DFT results

crystal & symmetry & case & observed & theory & remark & calculated band-gap energy [eV] \\
\hline
SiGe & P3m1, no. 156 & - & Si0.5Ge0.5 (alloy, amorphous): optical gap = 1.45 eV (film, hydrogenated a-Si,Ge:H, about 50 at.% Ge, glow discharge, Tauc plot) & r2SCAN0 & - & 1.92 \\
Ta2Se8I & I422, no. 97 & biaxially strained by -1.6% in the (001) plane & unstrained Ta2Se8I (I422): band gap = 0.26 eV (Peierls gap 2Δ of the charge-density-wave state) & GGA-PBEsol & - & 0.00 \\
HfZr3O8 & I-42m & +0.75% biaxial strain in the (110) plane & - & r²SCAN & - & 4.73 \\
SnSTe & F-43m, no. 216 & constrained to the ReSTe lattice & - & GGA-PBE & - & 0.00 \\
Ni3VN & Pm-3m, no. 221 & - & - & LAK & - & 0.00 \\
SiGeO4 & P21/c, no. 14 & biaxially strained by +1.5% in the (001) plane & - & HSE06@PBE & - & 4.86 \\
SnSiC2 & P3m1 & - & - & GW (G0W0 from PBEsol) & - & 2.34 \\
KScTi2O6 & P4/mmm & - & - & HSE06 & - & 2.87 \\
VTa3Se10 & Amm2, no. 38 & - & - & AM05 & - & 0.20 \\
delafossite copper tantalum nitride & - & - & optical gap = 1.5 eV (powder, diffuse reflectance) & GGA-PBE & - & 0.51 \\
SnPbBr6 & P312, no. 149 & - & - & vdW-DF-C09 & - & 0.89 \\
Si6C5Ge & P3m1, no. 156 & - & - & optB88-vdW & - & 0.00 \\
Sn2GeSiO8 & Pmmm, no. 47 & - & - & mBJ & - & 2.52 \\
NbLi2SbO6 & R3, no. 146 & - & - & HSE06@PBE & - & 4.69 \\
GeSn3O4 & - & sheet & - & BLYP+SOC & - & 2.51 \\
Al4YInN6 & P3m1, no. 156 & - & - & HSE06@PBE & - & 2.69 \\
Fe5Pt3Ni2 & P2/m & - & - & r²SCAN & - & 0.00 \\
cubic CsPbCl3 & Pm-3m & - & - & r²SCAN & - & 2.53 \\
orthorhombic germanium(II) sulfide & Pnma, no. 62 & - & band gap = 1.59 eV (single crystal, room-temperature absorption) & rSCAN & - & 1.25 \\
scandium orthoaluminate & R3c, no. 161 & - & - & GW (G0W0 from PBEsol) & - & 7.33 \\
SnGeO4 & Pnc2, no. 30 & - & - & LDA & - & 1.63 \\
AlSb & F-43m & +1.5% biaxial strain in the (111) plane & unstrained AlSb (sphalerite, F-43m): band gap = 1.6 eV (298 K) & PBE0 & - & 2.21 \\
WCaBa2S6 & I4/m, no. 87 & +3% biaxial strain in (100), no Poisson relaxation & - & HSE06@PBE & - & 1.21 \\
Pb2Se2VO8Cl & P21, no. 4 & at a pressure of 2 GPa & Pb2Se2VO8Cl (monoclinic) at ambient pressure: band gap = 2.41 eV & HSE06 & - & 2.26 \\
AlPtMo3Nb3 & Pmm2, no. 25 & [100] axis strained uniaxially by -2% & - & rSCAN & - & 0.00 \\
AlGa4YN6 & Cm, no. 8 & - & - & HSE06@PBE & - & 3.21 \\
Cr3MnSe4 & P2/m & - & - & r²SCAN & not the ground state & 0.00 \\
WSnO5 & I4mm, no. 107 & - & - & HSE06@PBE & - & 4.07 \\
TiZrBa2O6 & Amm2, no. 38 & biaxially strained by -3% in the (001) plane & unstrained TiZrBa2O6 (alloy, Pm-3m): band gap = 3.3 eV (diffuse reflectance) & HSE06 & - & 4.34 \\
Zn5S2SeTe2 & Imm2, no. 44 & - & - & HSE06@PBE & - & 1.79 \\
Fe5B2Si & I4/mcm, no. 140 & [001] axis strained uniaxially by -0.75% & unstrained Fe5B2Si (I4/mcm): band gap = 0 eV (metallic, no gap) & RPBE & - & 0.00 \\
Ge5Si & P3m1 & -2% biaxial strain in the (0001) plane & - & PW91 & - & 0.22 \\